Simulation summary

[r2SCAN meta-GGA] YFeSnH (space group P4/nmm) (remark: the magnetic order is undecided): largest atomic moment = 2.97 μB, magnetisation = 0.50 T, size of the spin polarisation at Fermi level = 0.0 %, lead of parallel spins over the best other order = 3 meV per magnetic atom
[r2SCAN meta-GGA] CuFeO(AsO₄) (space group Pnma): density = 4.83 g/cm³, energy above competing phases = 20 meV/atom, cohesive energy = 4.50 eV/atom
[DFT (PBE)] Zn2BeO3 (space group Cmc21): volume = 10 Å³/atom
[r2SCAN+rVV10] K₂BaSnTe₄ (space group I4̄2m): volume = 37 Å³/atom
[r2SCAN meta-GGA] LaYO3 (space group P3m1): volume = 15 Å³/atom
[r2SCAN meta-GGA] Ti₅Al₃ (space group I4/mmm): magnetic moment = 0.0 μB/atom
[r2SCAN meta-GGA] Er₅Ru₂Zn₂ (space group I4/mmm): formation energy = -0.4 eV/atom
[r2SCAN+rVV10] Rb₃CuSnO₅ (space group P2₁/m): density = 4.57 g/cm³, cohesive energy = 3.97 eV/atom
[r2SCAN meta-GGA] Co₂RhPt₂ (space group I4/mmm): density = 15.00 g/cm³, energy above competing phases = 42 meV/atom, cohesive energy = 5.32 eV/atom, states at Fermi level = 0.72 per eV per atom
[HSE06 hybrid DFT] Rb₂AgBi (space group Cmcm): calculated least direct gap = 1.40 eV
[r2SCAN meta-GGA] NaNd₂OsO₆ (space group P2₁/c): volume = 13 Å³/atom [measured: volume 12.94 Å³/atom (294 K, diffraction)]
[HSEsol] Hg₃Te₂S (space group Imm2): magnetic moment = 0.0 μB/atom
[r2SCAN meta-GGA] KPt₃Si (space group P4mm): calculated band gap = 0.0 eV
[r2SCAN+rVV10] Sr₃Ni₄Pt₂Zn₆ (space group I4/mmm): density = 7.93 g/cm³, cohesive energy = 3.52 eV/atom, states at Fermi level = 0.397 per eV per atom
[r2SCAN meta-GGA] LuCu₅S₄ (space group Pmn2₁): calculated least direct gap = 0.18 eV
[HSE06 hybrid DFT] TlFeS2 (space group Ima2): volume = 26 Å³/atom [measured: TlFeS2 (C2/m): volume 23.69 Å³/atom (diffraction)]
[r2SCAN+U] KCoVSiO₆ (space group C2): density = 3.64 g/cm³, energy above competing phases = 47 meV/atom
[r2SCAN+rVV10] SrBe(OH)₄ (space group Cc): magnetic moment = 0.0 μB/atom
[r2SCAN meta-GGA] V₂CrB₆ (space group P6/mmm): bulk modulus = 273 GPa
[r2SCAN meta-GGA] Y₂MgCo₂ (space group P4/mbm): density = 5.07 g/cm³, cohesive energy = 3.93 eV/atom, states at Fermi level = 0.651 per eV per atom
[DFT (PBE)] U3As4 (space group R-3m): formation energy = -0.4 eV/atom [measured: U3As4 (I-43d): formation enthalpy -720 kJ/mol (298 K)]
[r2SCAN meta-GGA] Rh₆Be₂Al₅ (space group R3̄m): formation energy = -0.9 eV/atom
[r2SCAN+rVV10] BrCl₃ (space group C2/m): density = 2.84 g/cm³, cohesive energy = 1.42 eV/atom
[r2SCAN meta-GGA] Mn₂Rh₃As (space group Immm): largest atomic moment = 4.06 μB, magnetisation = 0.00 T, size of the spin polarisation at Fermi level = 0.0 %, lead of parallel spins over the best other order = -30.3 meV per magnetic atom
[r2SCAN meta-GGA] kesterite Cu2ZnSiS4 (space group I-4): bulk modulus = 87 GPa
[r2SCAN meta-GGA] EuNbO2N (space group P4/mmm): volume = 13 Å³/atom
[HSE06 hybrid DFT] GeSi2O6 (space group Fdd2): calculated least direct gap = 6.94 eV
[r2SCAN+rVV10] BiHgO₂I (space group Pnma): volume = 25 Å³/atom
[r2SCAN+U] FeSO₄ (space group I4̄): calculated band gap = 3.2 eV
[r2SCAN meta-GGA] La₄As₃ (space group I4̄3d): density = 6.60 g/cm³, energy above competing phases = 40 meV/atom, cohesive energy = 5.01 eV/atom, states at Fermi level = 1.10 per eV per atom
[DFT (PBE)] SrHg (space group Pm3̄m): volume = 32 Å³/atom [measured: volume 30.93 Å³/atom (diffraction)]
[HSE06 hybrid DFT] Co₈O(PO₄)₄Cl₃ (space group P1): magnetic moment = 0.0 μB/atom